Computed values

SrMgPd2Ag [Pmmn, orthorhombic] (no spin) was studied in r2SCAN, where its formation energy equals -0.47 eV per atom.
The (001) surface of Th2Pd [I4/mcm] was studied in PBE, where its surface energy equals 1.22 J/m².
Within r2SCAN, MgNbF6 [P4/m] (remark: the magnetic order is undecided) is found to have a net magnetic moment of 0.12 μB per atom.
Sc4Si3Te5 [P-42m, tetragonal] was studied in the learned potential PET-MAD, at its own relaxed structure and not DFT's, where its volume in a learned potential, at its own relaxed structure equals 22.43 Å³ per atom, its formation energy in a learned potential, at its own relaxed structures equals -0.910 eV per atom and its energy above rivals in a learned potential, at its own relaxed structures equals 201 meV per atom.
α-AuSe was studied in r2SCAN+rVV10, where its volume equals 23.5 Å³ per atom. Experiment gives it a volume of 23.11 Å³/atom (diffraction).
Within PBEsol ΔSCF, scaled to measurement, KSrYF6 [P-6, hexagonal] is found to have an estimated energy of Ce³⁺'s lowest 4f-5d absorption of 5.09 eV.
The (110) surface plane of SrCoN [Cmcm, orthorhombic] was studied in PET-MAD, where its transition-state energy for splitting NH3 by a learned potential, which relaxed the structures equals -0.31 eV, its adsorption energy of whole NH3 by a learned potential, which relaxed the structures equals -0.82 eV and its energy of NH3's fragments side by side by a learned potential, which relaxed the structures equals -0.53 eV.
Ag on Ag(100) at +2% strain, at 290 K and 0.5 ML/s was studied in PBE barriers and bonds in kinetic Monte Carlo, where its log10 of the islands per cm² equals 12.84 and its seed left bare at 1 ML equals 5.74 %.
BaSrSi2O6 [P21] was studied in r2SCAN, where its density equals 4.13 g/cm³, its energy above competing phases equals 36 meV/atom and its cohesive energy equals 6.24 eV/atom.
Within r2SCAN, TlV6S8 [P-3, trigonal] (no spin) is found to have a density of 5.34 g/cm³, a cohesive energy of 4.67 eV/atom and a states at Fermi level of 0.303 per eV per atom.
Within r2SCAN, HfO2: monoclinic HfO2 with 1 C and 2 N added, and 2 O removed, structure 6177f2 is found to have an energy from the start of -4.87 eV.
Hg2CdZnS4 [Pmm2, orthorhombic] was studied in r2SCAN+rVV10, where its volume equals 23.8 Å³ per atom.